Compound  Symmetry  Case  Method  Remark  Result  measured
Ge3SSeTe  Cm  (010) surface, slab thickness = 4.0 Å  rev-vdW-DF2  doubtful: it includes the strain energy of another functional's geometry  surface energy 0.35 J/m2  -
NbAl  Cmmm  -  GGA-PBEsol  -  formation energy -0.27 eV/atom  -
ordered Mg0.5Cd0.5S0.5Te0.5  R3m  (11-20) surface, slab thickness = 4.3 Å  HSE  -  ionization energy 6.59 eV  -
ordered HfSSe0.5Te0.5  P3m1  Bi substituting for Te, 1-in-4 replacement  rev-vdW-DF2  doubtful  density of states within about 0.4 eV of the Fermi level 0.243 states/eV per atom  -
Al2TeSe  P63mc  Sb substituting for Se, 1 in 8  r2SCAN+D3(BJ)  -  net spin moment of the cell 1 μB; largest spin moment on one atom 0.174 μB  -
α-SnS  Pnma  (010) surface, 4.0 Å film  GGA-PBE  -  electron affinity 3.82 eV  SnS (Pnma): electron affinity = 3.65 eV (single crystal, 300 K, XPS and IPES)
GaAl  Aem2  -  PET-OMat-S (machine-learned potential)  -  formation energy 0.07 eV/atom  -
ordered Ta0.5Nb0.5Co2  F-43m  neutral Co antisite on the Ta site, supercell size: 24 atoms, reference: pure elements  SevenNet-l3i5 (machine-learned potential)  -  formation energy 0.67 eV  -
Hf2CSi  Pmn21  Bi substituting for Si, 1 in 8  PET-OMat-S (machine-learned potential)  -  substitution energy 0.98 eV  -
ordered Na0.75Li0.25BO2  P1  -  SevenNet-l3i5 (machine-learned potential)  -  shear modulus (Hill average) 19.38 GPa; Young's modulus (Hill average) 50.37 GPa; highest zone-centre vibration of the computed cell 1423 cm⁻¹; Poisson's ratio (Hill average) 0.300; longitudinal speed of sound in a polycrystal 5.790 km/s; transverse speed of sound in a polycrystal 3.097 km/s  -
ordered W0.25Mo0.75Te0.5S1.5  Pm  -  PW91  -  hole mass (harmonic mean over directions) 1.009 m_e  -
TiSnS4  Imma  -  GGA-PBE  -  volume 22.4 Å³/atom  -
tetradymite-type Sb2SeTe2  R-3m  sheet, 1 layer  LDA  -  computed smallest direct gap 0.918 eV  bulk Sb2SeTe2 (R-3m): band gap = 0.34 eV (296 K, optical transmission)
Ca4PSbI2  C2/m  -  PET-OMat-S (machine-learned potential)  -  volume 32.7 Å³/atom  -
LaPtGe  I41md  (110) surface, slab thickness = 4.6 Å  GGA-PBE  -  mean distance to the nearest neighbour 2.592 Å; distance between the film's outermost nuclei 2.962 Å; shortest distance between two atoms 2.416 Å  -
Ta2SiGe  Pmm2  neutral Ge vacancy, 32-atom cell  GGA-PBEsol  -  density of states within about 0.4 eV of the Fermi level 0.451 states/eV per atom  -
CuPt-ordered Ga0.5Al0.5As  -  (11-20) surface, slab thickness = 4.1 Å  GGA-PBE  -  ionization energy 5.44 eV  -
MgAl  R-3m  (10-10) surface, slab thickness = 14.0 Å  GGA-PBEsol  -  computed band gap 0.00 eV  bulk MgAl (phase not stated): band gap = 0 eV (metallic, no gap)
MgZnCd4O6  Cm  -  PBE+D3  doubtful: the cell isn't fully relaxed  formation energy -1.36 eV/atom  -
AlSc2N3  I4/mmm  (001) surface, 19.6 Å film  r²SCAN  -  ionization energy 3.14 eV  -
CaMg5Te6  Cm  -  PET-OMat-S+D3(BJ) (machine-learned potential)  -  shear modulus (Hill average) 6.41 GPa; Young's modulus (Hill average) 18.14 GPa; Poisson's ratio (Hill average) 0.414  -
bismuth-I  -  (0001) surface, slab thickness = 7.8 Å  PBEsol+SOC  doubtful  density of states within about 0.2 eV of the Fermi level 0.169 states/eV per atom  -
ordered GaP0.25As0.25Sb0.5  Cm  (010) surface, slab thickness = 8.3 Å  HSE06@PBE  -  ionization energy 5.12 eV  -
Rb2PdC2  P-3m1  -  LDA  doubtful: it includes the strain energy of another functional's geometry  formation energy 0.08 eV/atom  -
Si6Ge5Sn  P3m1  -  GGA-PBEsol  -  lattice constant a 3.974 Å; lattice constant c 19.49 Å  -
HfZr2CN2  P-3m1  (10-10) surface, slab thickness = 5.6 Å  GGA-PBE  -  work function 3.53 eV  -
ordered Si0.25Ge0.75O2  P-4m2  -  MACE-MPA-0 (machine-learned potential)  -  formation energy -2.00 eV/atom  -
ordered Ga0.8Al0.2P  I-4m2  (100) surface, slab thickness = 7.8 Å  RPBE  -  ionization energy 5.24 eV  -
InGa2AlPN3  Pm  -  r²SCAN  -  density of states within about 0.4 eV of the Fermi level 0.053 states/eV per atom  -
In6AsSb5  P-4m2  -  GGA-PBE  -  lattice constant a 4.646 Å; lattice constant c 19.63 Å  -
Mg2Zn2S3Se  P3m1  neutral Mg interstitial, 32-atom cell, from the pure elements  GGA-PBEsol  -  formation energy 1.07 eV  -
NbWTe4  P-6m2  neutral interstitial W, simulation box of 24 atoms  BLYP  doubtful: the average over energy may be far from the value at the Fermi level itself, and can even change the other way  density of states within about 0.4 eV of the Fermi level 0.532 states/eV per atom  -